First-principles data

Zr₂SeTe₃ (space group #156) by DFT-LDA (remark: doubtful) => density of states within about 0.2 eV of the Fermi energy 0.350 states/eV per atom
lonsdaleite (C) (space group P63/mmc), +1% biaxial strain in the (0001) plane by SCC-DFTB (tight binding) => volume per atom 5.8 Å3/atom [observed: unstrained C (P63/mmc): volume 5.56 Å³/atom (diffraction)]
lead(II) zirconate (PbZrO₃) (space group #99) by r²SCAN (remark: doubtful: it includes the strain energy of another functional's geometry) => formation energy -2.77 eV/atom
Ru₃NiCuAl₃ (space group #38) by GGA-PBE => density of states within about 0.2 eV of the Fermi energy 0.936 states/eV per atom
germanium (Ge) by GGA-PBEsol => bulk modulus B_0 67 GPa [observed: bulk modulus 75.2 GPa (diamond, 300 K)]
Pb₂FeN₂ (space group #139) by GGA-PBEsol (remark: not the ground state) => volume per atom 16.8 Å3/atom
HfWO₄ (space group #4), uniaxial [100] strain of +2.4% by r²SCAN => strain energy per atom 5.107 meV/atom, uniaxial tensile stress (negative in compression) 6.506 GPa
LiAgH₂ (space group #31) by GGA-PBE => ρ 4.541 g/cm^3, mean nearest-neighbour distance 1.864 Å, cell parameter a 3.157 Å, unit-cell parameter b 5.367 Å, c lattice constant 5.042 Å, first-shell ⟨d⟩ at the H site 1.873 Å
IrPt₂NiSi₄ (space group #6) by GGA-PBE => formation energy -0.65 eV/atom
YInN₂ (space group #123) by GGA-PBEsol => bulk modulus B_0 164 GPa
AsS (space group Fm-3m) by DFT-LDA => formation energy 0.03 eV/atom [observed: As4S4 (α, monoclinic, P21/c): formation enthalpy -146 kJ/mol (298.15 K)]
γ′-Ni₃Ga by GGA-PBEsol => formation energy -0.32 eV/atom
sodium iron arsenide (NaFeAs) (space group #129), (001) plane strained biaxially by +1.2% by GGA-PBEsol => cell parameter a 3.914 Å, c lattice constant 6.760 Å, ρ 4.931 g/cm^3, mean nearest-neighbour distance 2.539 Å, shortest Fe–neighbor distance in the first coordination shell 2.319 Å, longest Fe–neighbour distance in the first coordination sphere 2.319 Å [observed: unstrained NaFeAs (tetragonal, P4/nmm): a = 3.949, c = 7.04 Å (powder, diffraction)]
Sc2InN3 (space group C2/m), +1.6% biaxial strain in the (001) plane by GGA-PBE => cell parameter a 17.03 Å, unit-cell parameter b 3.292 Å, c lattice constant 5.574 Å, ρ 5.581 g/cm^3, mean nearest-neighbour distance 2.247 Å, shortest In–neighbor distance in the first coordination shell 2.295 Å
W₃Ge₂Si₄ (space group #42) by MS2 (remark: doubtful: it includes the strain energy of another functional's geometry) => formation energy -0.13 eV/atom
titanium orthosilicate (TiSiO₄) (space group #9) by RPBE (remark: doubtful: it includes the strain energy of another functional's geometry) => formation energy -2.78 eV/atom
In₄PAsSb₂ (space group #1) by GGA-PBE => ρ 5.234 g/cm^3, mean nearest-neighbour distance 2.683 Å, cell parameter a 7.778 Å, unit-cell parameter b 8.987 Å, c lattice constant 8.993 Å, average of the 4 shortest interatomic distances from the In site 2.755 Å
TiAlN₂ (space group #156) by GGA-PBEsol => ρ 3.803 g/cm^3, mean nearest-neighbour distance 1.921 Å, cell parameter a 3.164 Å, c lattice constant 15.54 Å, average of the 4 shortest interatomic distances from the Ti site 1.973 Å
PbZnTe2 (space group R-3m) by RPBE (remark: doubtful: it includes the strain energy of another functional's geometry) => formation energy -0.21 eV/atom
MgHgZn₂O₄ (space group #156) by GGA-PBE (remark: without LO-TO splitting) => highest phonon wavenumber at q = 0 (without LO–TO splitting) 557 1/cm
Nb2SSe2Te (space group P3m1) by PBE+D3(BJ) => volume per atom 21.7 Å3/atom
orthorhombic barium diiodide, uniaxial [100] strain of +2.25% by PET-OMat-S (machine-learned potential) => volume per atom 44.7 Å3/atom [observed: unstrained BaI2 (Pnma): volume 42.18 Å³/atom (diffraction)]
Sn₄SOSeTe (space group #6) by HSE06@PBE => calculated electronic band gap 0.47 eV
Sr₂ZrHfO₆ (space group #87) by vdW-DF-C09 => electron effective mass m* 0.66 m_0